zinc-blende AlAs, uniaxially strained by +2.25% along [111] | HSE06 | theoretical energy gap 2.05 eV [experiment: unstrained AlAs (F-43m): band gap 2.16 eV]
Mo [Im-3m], +1.5% shear strain between [110] and [001] | PBEsol | average nearest-neighbor distance ⟨dNN⟩ 2.692 angstrom | shortest Mo–neighbor distance in the first coordination shell 2.692 angstrom | longest Mo–X distance (X = first-shell neighbor) 2.730 angstrom
fluorite CaF2 | PBEsol | theoretical energy gap 7.21 eV [experiment: band gap 12.0 eV]
MgGeN2 [R3m], -1.5% isotropic strain within the (0001) plane | optB88-vdW (remark: doubtful: the gap is so narrow that the bands may be crossed or inverted) | theoretical energy gap 0.11 eV [experiment: MgGeN2 (Pna21): band gap 4.28 eV (film, optical transmittance)]